{"formula": "PbZrO3", "sg": "#221", "case": "lattice fixed to that of PbTiO3", "xc": "DFT (PBE)", "remark": "without LO-TO splitting", "highest-frequency Γ mode without LO–TO splitting [cm-1]": 728}
{"formula": "HfS2", "case": "sheet, +2.25% biaxial strain in its plane", "xc": "DFT (PBEsol)", "remark": "without LO-TO splitting", "highest-frequency Γ mode without LO–TO splitting [cm-1]": 311}
{"formula": "TiMoPt4", "sg": "#216", "xc": "EAM (force field)", "lowest q = 0 optical phonon frequency ν_opt (minus sign if imaginary) [cm-1]": 31.88}
{"formula": "SnCdO2", "sg": "#8", "xc": "PBE+D3(BJ)", "ρ [g/cc]": 5.820, "mean nearest-neighbour distance [Å]": 2.145, "lattice constant a [Å]": 14.79, "unit-cell edge length b [Å]": 5.578, "unit-cell edge length c [Å]": 5.546, "β angle of the conventional unit cell [degrees]": 100.1}
{"formula": "IrCu5", "sg": "R-3m", "xc": "DFT (PBE)", "ΔH_f [eV/atom]": 0.5}
{"formula": "SrCu2As2", "sg": "#164", "case": "+2.4% biaxial strain in (0001), no Poisson relaxation", "xc": "DFT (r2SCAN)", "density of states within about 0.2 eV of the Fermi energy [states/eV per atom]": 0.750, "strain energy [meV atom⁻¹]": 10.24, "average in-plane stress (σ_xx + σ_yy)/2 (tensile > 0) [GPa]": 3.226}
{"formula": "ordered Hf0.2Ti0.8Se2", "sg": "#164", "xc": "PBE+D3(BJ)", "lattice constant a [Å]": 3.534, "unit-cell edge length c [Å]": 29.41, "ρ [g/cc]": 6.054, "mean nearest-neighbour distance [Å]": 2.568, "minimum first-shell coordination distance d_min of Se [Å]": 2.551, "longest Se–X distance (X = first-shell neighbor) [Å]": 2.633}
{"formula": "L21 TaRu2Al", "xc": "DFT (PBE)", "ΔH_f [eV/atom]": -0.7}
{"formula": "La2Ag3Pd3Al4", "sg": "#38", "xc": "MACE-MPA-0 (machine-learned potential)", "Hill shear modulus [GPa]": 39.25, "isotropic Young's modulus in the Voigt–Reuss–Hill (VRH) scheme [GPa]": 101.9, "Poisson's ratio (Hill)": 0.298, "longitudinal sound velocity v_l (polycrystalline) [km s⁻¹]": 4.342, "polycrystalline transverse sound velocity [km s⁻¹]": 2.329, "elastic-constant Debye temperature T_D [K]": 286.8}
{"formula": "BaZrO3", "sg": "#194", "observed": "BaZrO3 (cubic perovskite, Pm-3m): band gap 5.3 eV", "xc": "DFT (r2SCAN)", "calculated band-gap energy [eV]": 3.7}
{"formula": "TaSbO5", "sg": "#107", "xc": "PW91", "remark": "doubtful", "harmonic mean of the directional hole effective masses [m_e]": 1.536}
{"formula": "MnZnSe2", "sg": "P-3m1", "xc": "PET-OMat-S (machine-learned potential)", "average volume per atom [A^3/atom]": 20}
{"formula": "K4Sb3Br3", "sg": "#8", "xc": "DFT (PBEsol)", "density of states within about 0.2 eV of the Fermi energy [states/eV per atom]": 0.365}
{"formula": "Co3Cu3Sb2", "sg": "#115", "xc": "DFT (PBEsol)", "density of states within about 0.2 eV of the Fermi energy [states/eV per atom]": 0.910, "spin polarization P close to the Fermi level [%]": -48.77}
{"formula": "Ti8Mo4CN3", "sg": "#164", "case": "at 16 GPa", "xc": "DFT (r2SCAN)", "lattice constant a [Å]": 2.858, "unit-cell edge length c [Å]": 27.78, "ρ [g/cc]": 6.937, "mean nearest-neighbour distance [Å]": 2.233, "minimum first-shell coordination distance d_min of Mo [Å]": 2.795, "longest Mo–X distance (X = first-shell neighbor) [Å]": 2.858}
{"formula": "Mg8S3Se3Te2", "sg": "#156", "xc": "PET-OMat-S (machine-learned potential)", "Hill shear modulus [GPa]": 15.22, "isotropic Young's modulus in the Voigt–Reuss–Hill (VRH) scheme [GPa]": 40.88, "C11 [GPa]": 65.78, "C12 [GPa]": 35.60, "C13 [GPa]": 29.72, "C33 [GPa]": 68.45}
{"formula": "FeBrCl", "sg": "#129", "xc": "SCAN", "remark": "doubtful: the result may have an error that comes from the set-up or the analysis", "calculated band-gap energy [eV]": 0.0}
{"formula": "LiCuClBr", "sg": "P3m1", "xc": "DFT (r2SCAN)", "average volume per atom [A^3/atom]": 22}
{"formula": "PtPd2", "sg": "#63", "xc": "LDA (VWN)", "remark": "doubtful", "density of states within about 0.4 eV of the Fermi energy [states/eV per atom]": 1.603}
{"formula": "SnAg2In", "sg": "#225", "case": "at 12 GPa", "xc": "DFT (PBEsol)", "density of states within about 0.2 eV of the Fermi energy [states/eV per atom]": 0.433, "average electron speed at the Fermi level [10⁵ m/s]": 11.34}
{"formula": "Si3C2", "sg": "Cm", "case": "-0.8% uniaxial strain along [010]", "xc": "DFT (PBEsol)", "density of states within about 0.2 eV of the Fermi energy [states/eV per atom]": 0.152}
{"formula": "ordered Sn0.2Ge0.8", "sg": "#160", "xc": "MACE-MPA-0 (machine-learned potential)", "bulk modulus B [GPa]": 63}
{"formula": "CoAg", "sg": "#187", "xc": "DFT (r2SCAN)", "density of states within about 0.2 eV of the Fermi energy [states/eV per atom]": 0.482, "average electron speed at the Fermi level [10⁵ m/s]": 5.656, "spin polarization P close to the Fermi level [%]": -46.92, "largest atomic spin magnetic moment [μ_B]": 1.999}
{"formula": "ScInN2", "sg": "R-3m", "xc": "r2SCAN+rVV10", "lowest q = 0 optical phonon frequency ν_opt (minus sign if imaginary) [cm-1]": 146.3}
{"formula": "Pd6Ge2Si", "sg": "#174", "case": "+1.5% (0001) biaxial strain", "xc": "SCAN", "density of states within about 0.2 eV of the Fermi energy [states/eV per atom]": 0.204}
{"formula": "LaScO3", "sg": "#12", "case": "at 9 GPa", "observed": "LaScO3 (perovskite, Pnma) at ambient pressure: density 5.786 g/cm³ (from unit-cell volume)", "xc": "DFT (PBE)", "lattice constant a [Å]": 12.91, "unit-cell edge length b [Å]": 3.717, "unit-cell edge length c [Å]": 6.252, "ρ [g/cc]": 5.746, "mean nearest-neighbour distance [Å]": 2.151, "minimum first-shell coordination distance d_min of O [Å]": 1.960}
{"formula": "Sr3Co2MoO9", "sg": "#194", "xc": "DFT (r2SCAN)", "net magnetization [Bohr magnetons per atom]": 0.0}
{"formula": "In3Hg5O4", "sg": "#8", "xc": "DFT (PBEsol)", "average nearest-neighbor distance at the 2-coordinate Hg site [Å]": 2.260}
{"formula": "GaNbS4", "case": "two-dimensional structure", "xc": "DFT (PBEsol)", "density of states within about 0.2 eV of the Fermi energy [states/eV per atom]": 0.598}
{"formula": "NiCuAl2", "sg": "P4/mmm", "xc": "DFT (PBEsol)", "C13 [GPa]": 132.0, "C33 [GPa]": 182.5, "C44 [GPa]": 117.7, "isotropically averaged Drude plasma energy [eV]": 6.631, "ħω_p,ab [eV]": 6.889, "c-axis Drude plasma frequency [eV]": 6.081}
{"formula": "ZrAlC2", "sg": "#123", "xc": "PET-OMAD-S (machine-learned potential)", "C44 [GPa]": 72.46, "Poisson's ratio (Hill)": 0.272, "longitudinal sound velocity v_l (polycrystalline) [km s⁻¹]": 8.079, "polycrystalline transverse sound velocity [km s⁻¹]": 4.524, "elastic-constant Debye temperature T_D [K]": 664.1}
{"formula": "SrZn2P2", "sg": "#164", "case": "[11-20]–[0001] shear strain: +1.5%", "observed": "SrZn2P2 (P-3m1): highest zone-centre phonon 313 cm⁻¹ (film, Raman)", "xc": "DFT (PBEsol)", "remark": "without LO-TO splitting", "highest-frequency Γ mode without LO–TO splitting [cm-1]": 298}